Calculations on a silicon-on-carbon antisite defect adjacent to an oxygen interstitial in 4H-SiC (4H polytype, charge -1, spin 1/2, on the hexagonal site of C, about Cs symmetry, nucleus: Si with 1 O at 1.82 Å and 4 Si at 2.15 to 2.24 Å, part of the defect and with the most spin) with HSE06 (remark: this charge is never the stable one; the isotropic part lacks core polarization) yield an isotropic hyperfine constant a(²⁹Si) of -70.5 MHz and an anisotropic HF interaction constant b for ²⁹Si (defined by A∥ = a + 2b) of -18.4 MHz.
With ωB97M(2) with measured sublimation enthalpies and rev-vdW-DF2's formation energy of the solid, we obtain for the reaction Al(CH3CH(CH2)CH3)3(g) + Ru(chd)(CO)3(g) → RuAl(s) + chd(g) + 3 CH3C(CH2)CH3(g) + 3 CO(g) + 3/2 H2(g) (chd: 1,3-cyclohexadiene) (remark: the same calculation in ωB97M-V missed its lab check) a reaction enthalpy ΔH at T = 298 K of 3.06 eV.
As measured, CaAu2 (Imma) has a = 4.6, b = 7.085, c = 8.055 Å (diffraction, on the paper's own axes). Calculations on orthorhombic CaAu$_2$ (Imma) with r2SCAN yield a lattice parameter a of 4.5971 Å, a b-axis length of 7.079 Å and a lattice parameter c of 8.2452 Å.
Calculations on F on O's site next to Zn on Ga's site in β-Ga2O3 (C2/m) (charge +1, spin 1/2, on the Ga site with 4 O at a mean 1.84 Å and the O site with 3 Ga at a mean 1.91 Å, about C1 symmetry, nucleus: Ga with 6 O at 1.92 to 2.07 Å, 2.03 Å from the atom with the most spin) with PBEsol on HSE06 geometries yield a N↑ − N↓ in the atom's Voronoi cell of -0.004 electrons.
Calculations on B on Mg's site next to a vacancy of Mg in MgO (Fm-3m) (charge -1, Cs symmetry, local vibrational mode: the 2nd highest of 4) with r2SCAN (remark: its lab check passed, but had no case like this) yield a ¹¹B→¹⁰B isotope shift of the harmonic frequency for the defect's B atom of 33.4 cm⁻¹.
With HISS + transition-state theory with a kT/h prefactor, we obtain for regular Zr–O bond near the interface between amorphous Al$_2$O$_3$ and amorphous ZrO$_2$ on top of it (1.3 Å into the amorphous ZrO2 from interface 1, total charge 0, reaction: Zr-O + H2 → Zr-H + H-O) (remark: one path at one site in one model; an end point may not be fully relaxed; more than one step, with one saddle converged; not checked against measurements) a log10 of the zero-point-energy-corrected forward reaction frequency in Hz (s⁻¹) at 125 °C of 8.1 and a log10 of the zero-point-energy-corrected forward reaction frequency in Hz (s⁻¹) at 400 °C of 10.3.
With rev-vdW-DF2, we obtain for an ordered monolayer of the sulfonic acid C10H5F17O3S (R-SO3H → RSO3* + ½ H2, R = 1H,1H,2H,2H-perfluorodecyl) on unfunctionalized TiN(100) (2-molecule cell, 3.74 molecules/nm²) (remark: this kind of calculation missed its lab check) a ML thickness (top atom of uncoated substrate to top atom of film, leaving out H) of 15.9 Å.
With LAK on r2SCAN geometries, we obtain for a Ga atom (bonded to 5 O; to 4 O without the defect; 2.71 Å from the defect) at interstitial H (charge -1; as a hydroxyl; nearest metals Ga at 2.3 Å, Ga at 2.6 Å, Ga at 2.7 Å, Zn at 3.0 Å and Ga at 3.2 Å) in amorphous Ga-Zn oxide (Ga:Zn = 5:1) (remark: such values missed their lab check; a learned potential made the glass; metals trap two of the electrons; includes a lasting rearrangement of the glass) a ⁷¹Ga quadrupolar coupling constant C_Q of 11.8 MHz.
With PBEsol, we obtain for Nb4 cluster adsorbed on monolayer MoSe$_2$ (lowest-energy structure found, unreacted with the surface) (remark: the same calculation in r2SCAN+rVV10 missed its lab check; rests on an intact structure that is metastable against reacting with the surface) a fragmentation energy into adsorbed clusters of 2 and 2 atoms of 3.88 eV.
With RPBE on r2SCAN+rVV10 geometries, we obtain for the Ru(0001)/w-AlN(0001)/Ru(0001) junction in short circuit (8 cation planes thick, hcp Ru strained to fit the film, abrupt single-domain model, with 1/3 N added for each outermost cation at its top interface, polarized away from the top interface) (remark: not checked against measurements; sensitive to the k-mesh in the reference capacitor) a top-contact Schottky barrier for electrons minus that of the stoichiometric contact of -0.49 eV.
Calculations on NiCl$_2$* + B* → NiCl* + BCl* on Ni(111) with rev-vdW-DF2 (remark: this method puts whole depositions too far uphill) yield a reaction energy relative to isolated adsorbed species, without coadsorbate interactions of -0.32 eV.
Calculations on a carbon substitutional on oxygen adjacent to a strontium substitutional on zirconium in monoclinic ZrO$_2$ (charge +2, on the O site with 3 Zr at 2.05 to 2.16 Å, atom: O with 1 C at 1.31 Å, 2 Zr at 2.16 to 2.35 Å and 1 Sr at 2.40 Å, 1.3 Å from the defect) with HSE06 ΔSCF on r2SCAN geometries (remark: such values missed their lab check) yield a ΔE$_B$(O 1s) relative to the same site in the perfect lattice of 3.35 eV and an O 1s XPS chemical shift vs. the mean of all oxygen sites in the defect-free crystal of 3.10 eV.
With RPBE, we obtain for W segregated to a substitutional site at the Σ5 (210)[001] STGB in fcc Cu (GB coverage of one W atom per 0.14 nm², uniaxial strain along the GB normal at 0 K with no lateral strain, 30-site bicrystal supercell, shortest dimension 3.6 Å, 12 Å between GBs, zero strain at the solute-free bicrystal length, positive in tension) (remark: not fully relaxed) a normal stress at 24.75% strain of 10.9 GPa, a normal stress at 25.5% strain of 11.8 GPa and a normal stress at 27% strain of 11.5 GPa.
Calculations on an In atom (neighbours O at 2.12, 2.15, 2.19, 2.21 and 2.38 Å; nearest metal In at 3.13 Å; 2.16 Å from the defect) at an O vacancy holding one H (charge 0; as H on metal; the missing O was bonded to 2 In and 1 Ga; nearest metals In at 1.7 Å, Ga at 2.0 Å, In at 2.2 Å, Zn at 3.8 Å and In at 3.9 Å) in amorphous In-Ga-Zn oxide (In:Ga:Zn = 2:1:1) with LAK on r2SCAN geometries (remark: a learned potential made the glass; it may ionize in a larger cell; this form is never the stable one in HSE06) yield a s-like net spin within the atom's PAW radius of 0.064 electrons, a p-orbital spin population in the atom's PAW sphere of 0.050 electrons and a net spin of d character in the atom's projector augmented-wave sphere of 0.007 electrons.
Calculations on a-InGaZnO (In:Ga:Zn = 1:3:2) with one O atom replaced by Cl (mean value over the sites) with HSE06 (relaxed in HSE06) + transition-state theory with r2SCAN prefactors (remark: a learned potential made the glass; not checked against measurements; a lower hop is often missed; one hop doesn't show how mobile it is) yield a log10 of the Cl hopping rate in s⁻¹ over the lowest barrier, charge state +1, at 100 °C of -5.9, a log10 of the Cl hopping rate in s⁻¹ over the lowest barrier, charge state +1, at 250 °C of -0.5 and a log10 of the Cl hopping rate in s⁻¹ over the lowest barrier, charge state +1, at 400 °C of 2.5.
With r2SCAN+rVV10, we obtain for the reaction Ge-Ge + NH3 → Ge-NH2 + H-Ge of one molecule with one Ge-Ge bond in amorphous phase of GeSe (for the bond that gave the lowest TS in the search) (remark: barely checked against measurements; a learned potential made the glass; probably about 0.2 eV too low, to judge by coupled cluster on molecules) an E$_{TS}$ − E(lowest state of the molecule beside the bond) of 1.11 eV.